Computed values

ordered SrS0.5Se0.5 [P4/mmm, #123] / DFT (PBEsol) / calculated band gap 2.14 eV
Mg7Se2Te5 [R3m, #160], +1.8% [11-20]/[0001] shear strain / HSE06 hybrid DFT / calculated direct gap Eg,dir 2.692 eV / ΔE vs. the undeformed cell 0.392 meV/atom / tangential stress 0.222 GPa
NbRhSb [F-43m, #216] / optPBE-vdW / cell volume per atom 20.2 Å³/atom
LaThN2I [P2_1/m, #11] / r2SCAN meta-GGA (remark: doubtful) / orientationally averaged effective hole mass (harmonic average) 1.625 m₀
Sc2SSeH2 [P-3m1, #164] / r2SCAN meta-GGA / formation energy -1.45 eV/atom
Sr3Zn3Bi2AsH3 [R3, #146] / DFT (PBEsol) / orientationally averaged effective hole mass (harmonic average) 0.407 m₀ / G_Hill 32.24 GPa / Young's modulus (Voigt–Reuss–Hill average) 78.68 GPa / highest phonon frequency at q = 0 for the cell used in the calculation 1257 cm⁻¹ / enthalpy of mixing ΔH_mix from the P3m1 end members SrZnBiH and SrZnAsH 7.095 meV/atom / Hill-averaged Poisson ratio 0.220
As2STeSe [P2/m] / r2SCAN+rVV10 / cell volume per atom 23.9 Å³/atom
Ca2ZrMnO6 [Fm-3m, #225] / r2SCAN meta-GGA (remark: not the ground state) / largest on-site spin moment 2.567 Bohr magnetons
SrGeF6 [Fm-3m] / DFT (PBEsol) (remark: without LO-TO splitting) / highest optical phonon frequency at Γ 635 cm⁻¹
MgNb2O6 [C2/m, #12] / HSE06 hybrid DFT / calculated direct gap Eg,dir 5.508 eV; vs lab value: MgNb2O6 (Pbcn): optical gap 4.2 eV (single crystal, 15 K, optical absorption edge)
Sc3As2S [P-3m1, #164], (0001) plane strained biaxially by +2.4% / DFT-LDA / DOS near EF (about ±0.2 eV) 0.338 states/eV per atom / ΔE vs. the undeformed cell 11.59 meV/atom / ⟨σ∥⟩ (tension positive) 4.081 GPa
YTiAl4 [F-43m, #216] / DFT (PBEsol) / DOS near EF (about ±0.2 eV) 0.484 states/eV per atom / G_Hill 72.18 GPa / Young's modulus (Voigt–Reuss–Hill average) 173.9 GPa / elastic constant C11 204.5 GPa / elastic constant C12 44.89 GPa / elastic constant C44 67.49 GPa